trigonal Cd2PI (P3m1, #156) by HSE06@PBE => calculated minimum direct band gap 0.827 eV
c-BN(110) surface, 12.7 Å thick by DFT (PBEsol) => calculated minimum direct band gap 2.946 eV; vs experiment: BN (hexagonal (h-BN), P63/mmc): smallest direct gap 6.4 eV (film, 300 K, photocurrent spectroscopy)
wurtzite ZnSe(10-10) surface (P63mc, #186), 6.9 Å thick by GLLB-SC => calculated minimum direct band gap 3.266 eV; vs experiment: bulk ZnSe (wurtzite, P63mc): band gap 2.8 eV
monoclinic In6Se3Te2S (Cm, #8) by revPBE+D3(BJ) => calculated minimum direct band gap 0.346 eV
hexagonal K3P(0001) surface (P63/mmc, #194), 10.1 Å thick by HSE06 hybrid DFT => calculated minimum direct band gap 0.811 eV
CuPt-ordered Ga2PAs (R3m) by HSEsol => calculated minimum direct band gap 1.825 eV; vs experiment: GaP0.5As0.5 (alloy, F-43m): smallest direct gap 2.04 eV (polycrystal, 1e+17 carriers per cm³, 300 K, electroreflectance)
monoclinic MgSiO3(100) surface (C2/m, #12), 15.5 Å thick by HSE06@PBE => calculated minimum direct band gap 5.127 eV; vs experiment: bulk MgSiO3 (enstatite, Pbca): band gap 8.8 eV (300 K, normal-incidence specular reflectance)
α-cristobalite SiO2(001) surface, 8.8 Å thick by HSE06 hybrid DFT => calculated minimum direct band gap 5.340 eV; vs experiment: bulk SiO2 (P42/mnm): optical gap 8.75 eV (single crystal, 290 K, optical absorption threshold)
matlockite-type BaFCl(100) surface (P4/nmm, #129), 8.7 Å thick by PBE0@PBE => calculated minimum direct band gap 7.017 eV
diamond cubic Si(110) surface, 5.8 Å layer with hydrogen surface passivation by HSE06 hybrid DFT => calculated minimum direct band gap 2.218 eV; vs experiment: bulk Si (diamond, Fd-3m): smallest direct gap 3.4 eV (approximate)
rhombohedral ordered GaP0.25As0.75(11-20) surface (R3m, #160), 8.0 Å thick by DFT (PBE) => calculated minimum direct band gap 1.311 eV; vs experiment: GaP0.25As0.75 (alloy, F-43m): band gap 1.72 eV (film, photoluminescence)
orthorhombic Sb2Se3, 2D slab, layer count 2 by PBE0@PBE => calculated minimum direct band gap 1.975 eV; vs experiment: bulk Sb2Se3 (Pnma): smallest direct gap 1.22 eV
orthorhombic In2PBr(100) surface (Pmn21, #31), 4.1 Å thick by HSE06@PBE => calculated minimum direct band gap 1.369 eV
In2AlAs3 (Imm2), (010) surface, 18.9 Å film by WC => calculated minimum direct band gap 0.846 eV
monoclinic Ge3SSeTe(010) surface (Cm, #8), 6.0 Å thick by HSE06@PBE => calculated minimum direct band gap 1.279 eV
ZrHfO4 (I-4m2) by DFT (PBEsol) => calculated minimum direct band gap 4.202 eV
monoclinic ordered GaAs0.8Sb0.2 (Cm, #8) by HSE06@PBE => calculated minimum direct band gap 0.942 eV
monoclinic Sb6SSe2Te6 (Cm, #8), 2D slab, layer count 2 by HSE06@PBE => calculated minimum direct band gap 0.700 eV
rhombohedral ordered Sc0.5Al0.5N(10-10) surface (R-3m, #166), 4.4 Å thick by HSE06 hybrid DFT => calculated minimum direct band gap 1.016 eV
SrH2 (Fm-3m), (111) surface, 10.2 Å film by HSE06@PBE => calculated minimum direct band gap 3.914 eV
monoclinic ScYO3(100) surface (C2/m, #12), 5.8 Å thick by RPBE => calculated minimum direct band gap 3.656 eV
antifluorite K2S(111) surface, 12.7 Å thick by DFT (PBEsol) => calculated minimum direct band gap 2.267 eV
rhombohedral ordered SrClBr0.5I0.5(11-20) surface (R3m, #160), 9.6 Å thick by DFT (PBE) => calculated minimum direct band gap 3.759 eV
MgSnAs2, (11-20) surface slab, ~9 Å thick, indexed on the ordered crystal's axes, outermost As replaced by P by HSE06 hybrid DFT => calculated minimum direct band gap 1.164 eV
orthorhombic WCr2Si6 (C222, #21) by HSE03 => calculated minimum direct band gap 1.170 eV
hexagonal GeO2(0001) surface, 13.3 Å thick by HSE06 hybrid DFT => calculated minimum direct band gap 5.282 eV; vs experiment: bulk GeO2 (hexagonal, quartz type, P3121): band gap 6.6 eV
monoclinic SnGe2N4(010) surface (P21/m, #11), 6.4 Å thick by DFT (PBEsol) => calculated minimum direct band gap 0.669 eV
rhombohedral ordered AlTe0.5Se0.5 (R3m, #160), 2D slab, 1-layer slab by r²SCAN+rVV10 => calculated minimum direct band gap 2.485 eV
β-NaFeO2-type MgSiN2(010) surface, 9.7 Å thick by DFT-LDA => calculated minimum direct band gap 3.156 eV; vs experiment: MgSiN2 (Pna21): smallest direct gap 6.35 eV (film, optical transmittance)
orthorhombic SnSi5 (Imm2, #44) by HSE06 hybrid DFT => calculated minimum direct band gap 1.145 eV
rhombohedral TiSiC2 (R3m, #160) by HSE06 hybrid DFT => calculated minimum direct band gap 2.220 eV
AlB5N6 (Cm), sheet, 1 layer by HSE06@PBE => calculated minimum direct band gap 4.691 eV